DFT results

With DFT (PBEsol), we obtain for InGa2P3 in R3 (at 3 GPa) a calculated smallest direct gap of 1.042 eV.
With DFT (r2SCAN), we obtain for aluminium oxide in Pnnm (at 8 GPa) a calculated smallest direct gap of 4.305 eV. In the lab, Al2O3 (α, R-3c) at ambient pressure shows a band gap of 8.8 eV (300 K).
Calculations on Sn2GeSe6 in P-31m with DFT (LDA) yield a calculated smallest direct gap of 0.626 eV.
With PBE+D3(BJ), we obtain for Sn3S2Se4 in P-3m1 (ordering with P-3m1 symmetry, 17% of pairs unlike) a calculated smallest direct gap of 0.846 eV.
With HSE06@PBE, we obtain for Cs4AlNbBr12 in R-3m a calculated smallest direct gap of 1.742 eV.
With DFT (PBE), we obtain for BaSnS3 in P63/mmc a calculated smallest direct gap of 0.565 eV.
With HSE06@PBE, we obtain for Al8Se7S in P3m1 a calculated smallest direct gap of 2.927 eV.
With hybrid DFT (HSE06), we obtain for LuGaPAs in Pmm2 a calculated smallest direct gap of 1.545 eV.
With HSE06@PBE, we obtain for magnesium hydride in P42/mnm (at 16 GPa) a calculated smallest direct gap of 5.985 eV.
Calculations on GeSi2N4 in Pm (under biaxial strain of +1.5% in the (100) plane, other dimensions fixed) with HSE06@PBE yield a calculated smallest direct gap of 4.745 eV.
Calculations on ZrSnO4 in P-4m2 with GW (G0W0 from PBE) yield a calculated smallest direct gap of 2.933 eV.
With DFT (PBEsol), we obtain for InScN2 in P3m1 a calculated smallest direct gap of 1.440 eV.
Calculations on TiSnS4 in P-3m1 (same cell size and shape as ZrSnS4) with GW (G0W0 from LDA) yield a calculated smallest direct gap of 1.354 eV.
Calculations on CdZnW2O8 in P2 (on the lattice of MgZnW2O8) with DFT (LDA) yield a calculated smallest direct gap of 2.836 eV.
With HSE06@PBE, we obtain for GaB2N2P in P3m1 (at 4 GPa) a calculated smallest direct gap of 1.754 eV.
With GW (G0W0 from PBE), we obtain for NaHF2 in R-3m a calculated smallest direct gap of 11.34 eV.
With hybrid DFT (HSE06), we obtain for sphalerite zinc(II) selenide a calculated smallest direct gap of 2.444 eV. Experiment gives ZnSe (F-43m) a band gap of 2.58 eV (sphalerite, at Γ).
With DFT (LDA), we obtain for TaNbO5 in Pmm2 a calculated smallest direct gap of 2.560 eV.
With GW (G0W0 from PBE), we obtain for Mo2SSe3 in P-6m2 (ε_biax = -1.5% in the (0001) plane) a calculated smallest direct gap of 1.472 eV.
Calculations on ScInO3 in R3c with GW (G0W0 from PBE) yield a calculated smallest direct gap of 4.001 eV.
With PBE+D3(BJ), we obtain for MgCdTe2 in P-4m2 a calculated smallest direct gap of 1.606 eV.
Calculations on InGa3Te4 in P3m1 with DFT (LDA) yield a calculated smallest direct gap of 0.249 eV.
Calculations on hexagonal lanthanum(III) chloride with DFT (PBE) yield a calculated smallest direct gap of 3.860 eV. Measurements on it find a band gap of 7.0 eV.
With hybrid DFT (HSE06), we obtain for In2YAlN4 in Cm a calculated smallest direct gap of 1.964 eV.